Computed values

Q: What does PBE+U give for Eu2Zn5Sb (Cmcm, orthorhombic)?
A: The magnetic moment is 1.79 μB/atom.

Task: estimate the PBEsol+SOC result for body-centered cubic tantalum.
Answer: near-Fermi-level density of states (DOS, window half-width ≈ 0.2 eV) 1.411 states/eV per atom and avg. Fermi velocity vF 5.729 10⁵ m/s

Q: What does MACE-MPA-0 (machine-learned potential) give for Cd5HgS3Se3 (Cm)?
A: The volume per atom is 28.4 Å^3/atom.

Task: estimate the DFT-PBE result for an ultrathin sheet of TiSnS2Se2.
Answer: near-Fermi-level density of states (DOS, window half-width ≈ 0.2 eV) 0.158 states/eV per atom

Task: estimate the DFT-PBE result for Hf3TiO8 (P-43m, cubic) (remark: doubtful).
Answer: directional harmonic mean hole mass ⟨1/mh*⟩⁻¹ 2.401 m_e

Q: What does DFT-PBE give for GeSn5N8 (Pm) (+3% biaxial strain in the (001) plane)?
A: The strain energy Es is 12.96 meV per atom and the mean biaxial stress (tension positive) is 4.049 GPa.

Q: What does DFT-PBE give for CoCuAl (Fmmm, orthorhombic)?
A: The near-Fermi-level density of states (DOS, window half-width ≈ 0.2 eV) is 0.559 states/eV per atom, the electron spin polarization in an energy window around EF is -48.51 % and the largest local spin magnetic moment μ_spin is 1.359 μ_B.

Task: estimate the rev-vdW-DF2 result for Cd4S2SeTe (Pmm2).
Answer: a-axis length 3.876 Å, lattice parameter b 3.946 Å, lattice parameter c 12.93 Å, ρ 6.047 g cm⁻³, average nearest-neighbour interatomic distance 2.710 Å and shortest bond length from Se to its first coordination sphere 2.778 Å

Q: What does DFT-PBEsol give for Hf2ZrV (Imm2, orthorhombic) ((001) plane strained biaxially by -0.5%)?
A: The near-Fermi-level density of states (DOS, window half-width ≈ 0.2 eV) is 1.348 states/eV per atom, the avg. Fermi velocity vF is 2.259 10⁵ m/s, the electron spin polarization in an energy window around EF is -32.88 % and the largest local spin magnetic moment μ_spin is 1.724 μ_B.

Task: estimate the DFT-PBE result for LaYSc2O6 (I-42m).
Answer: me* 1.02 m_e

Q: What does DFT-PBEsol give for C15 LaPt2 (Fd-3m, cubic)?
A: The volume per atom is 19.4 Å^3/atom.
In experiments on it, the volume is 19.58 Å³/atom (diffraction).

Q: What does revTPSS give for Heusler Ni2MnSn (Fm-3m, cubic) ((111) plane strained biaxially by -2.25%)?
A: The near-Fermi-level density of states (DOS, window half-width ≈ 0.2 eV) is 0.595 states/eV per atom, the avg. Fermi velocity vF is 4.767 10⁵ m/s, the electron spin polarization in an energy window around EF is -26.50 % and the largest local spin magnetic moment μ_spin is 3.477 μ_B.

Task: estimate the DFT-PBEsol result for Ga3InSb4 (P3m1, trigonal).
Answer: bulk modulus B0 48 GPa

Q: What does WC give for simple cubic bismuth?
A: The near-Fermi-level density of states (DOS, window half-width ≈ 0.2 eV) is 0.592 states/eV per atom and the avg. Fermi velocity vF is 15.85 10⁵ m/s.

Task: estimate the MACE-MPA-0 (machine-learned potential) result for Fe3Co2Cu7 (P-4m2, tetragonal) (remark: without LO-TO splitting).
Answer: highest Γ-point phonon frequency 246 cm^-1

Task: estimate the DFT-PBE result for GaAl2P3 (Cm, monoclinic) (ε_[001] = +3%, uniaxial).
Answer: computed bandgap energy 1.52 eV

Q: What does DFT (r2SCAN) give for Ga5AlAs6 (P3m1, trigonal)?
A: The volume per atom is 22.8 Å^3/atom.

Q: What does DFT (LDA) give for Li2HfO3 (C2/m) (+3% biaxial strain in the (001) plane)?
A: The minimum optical phonon frequency ω_min at the Γ point (imaginary modes negative) is 167.8 cm^-1, the mean high-frequency relative permittivity is 3.773 and the mean long-wavelength refractive index is 1.942.

Task: estimate the DFT (r2SCAN) result for an ultrathin sheet of GeBiScTe4 (remark: without LO-TO splitting).
Answer: highest Γ-point phonon frequency 232 cm^-1

Task: estimate the MS2 result for LiGaO2 (P4/mmm) (remark: doubtful: it includes the strain energy of another functional's geometry).
Answer: total-energy difference E − E(ordered R-3m) 152.6 meV per atom

Q: What does DFT (LDA) give for TaNbP2 (P4/mmm, tetragonal)?
A: The volume per atom is 15.6 Å^3/atom.

Q: What does PET-OMAD-S (machine-learned potential) give for Zr2Nb3N5 (R-3m, rhombohedral)?
A: The minimum optical phonon frequency ω_min at the Γ point (imaginary modes negative) is 103.6 cm^-1.

Q: What does LDA (VWN) give for Sc4AlN5 (R-3m) (-1.5% uniaxial strain along [11-20]) (remark: doubtful: the gap is so narrow that the bands may be crossed or inverted)?
A: The computed minimum direct band gap is 1.095 eV.

Q: What does PBE+D3(BJ) give for niobium pentafluoride (I4/m, tetragonal) (at the lattice parameters of BiF5)?
A: The minimum optical phonon frequency ω_min at the Γ point (imaginary modes negative) is -257.0 cm^-1, the mean high-frequency relative permittivity is 2.320, the mean long-wavelength refractive index is 1.523 and the ne − no is 0.035.

Q: What does DFT-PBE give for silver carbonate (P-1, triclinic)?
A: The ρ is 5.186 g cm⁻³, the average nearest-neighbour interatomic distance is 1.613 Å, the a-axis length is 4.652 Å, the lattice parameter b is 5.420 Å, the lattice parameter c is 7.525 Å and the average distance from the Ag site to the atoms in its nearest-neighbour shell is 2.662 Å.
In experiments on Ag2CO3 (P21/m), the density is 6.08 g/cm³ (298 K).

Q: What does Stillinger-Weber (force field) give for Zn2HgS2Se (P3m1)?
A: The Voigt–Reuss–Hill shear modulus is 25.91 GPa, the Hill-averaged Young's modulus is 69.86 GPa, the elastic constant C11 is 108.5 GPa, the elastic constant C12 is 56.92 GPa, the elastic constant C13 is 58.74 GPa and the elastic constant C33 is 126.5 GPa.

Task: estimate the DFT-PBE result for HfTiGeSi3 (C2, monoclinic) ((001) plane strained biaxially by -1.2%).
Answer: longest Ge–X distance (X = first-shell neighbor) 3.304 Å and εzz (z normal to the (001) plane) 0.394 %

Task: estimate the DFT-PBE result for Cs2Cd2Cl3I3 (P-4m2, tetragonal).
Answer: E_form -1.24 eV atom⁻¹

Task: estimate the PET-MAD-S 1.6 (machine-learned potential) result for GaAlSb2 (Cm, monoclinic).
Answer: bulk modulus B0 50 GPa

Q: What does DFT-PBE give for cubic potassium hexachlorostannate?
A: The E_form is -1.51 eV atom⁻¹.
When it is measured, the formation enthalpy is -1518 kJ/mol, or -1.748 eV/atom (single crystal, 298 K).

Task: estimate the hybrid DFT (HSE06) result for TaIrO4 (Pmmm, orthorhombic).
Answer: computed bandgap energy 0.00 eV

Q: What does GFN1-xTB (tight binding) give for SnSi3 (P3m1, trigonal) (remark: without LO-TO splitting)?
A: The highest Γ-point phonon frequency is 446 cm^-1.